First-principles data

At the GLLB-SC level, GeSi₅C₆ in P3m1, #156 (+1.5% uniaxial deformation along [112̄0]) shows a hole mass (harmonic mean over directions) of 0.685 m_e.
Experiment gives Ag (Fm-3m) a volume of 17.06 Å³/atom (diffraction). At the DFT-PBEsol level, fcc elemental silver shows a volume of 16.6 Å³ per atom.
Experimentally, unstrained BeO (P63mc) has an electronic permittivity of 3 (optical dielectric constant). According to DFT (r2SCAN), beryllia in P4₂/mnm, #136 ((001) in-plane biaxial strain of +1%) has a lowest optical phonon at the zone centre (negative if imaginary) of 193.5 cm⁻¹ and a mean electronic relative permittivity of 2.879.
At the non-SCC DFTB (tight binding) level, SiO2 in Ima2 (-1% biaxial strain in the (001) plane) shows an energy relative to the unstrained cell of 1.394 meV/atom and a mean in-plane stress, positive in tension of -1.334 GPa.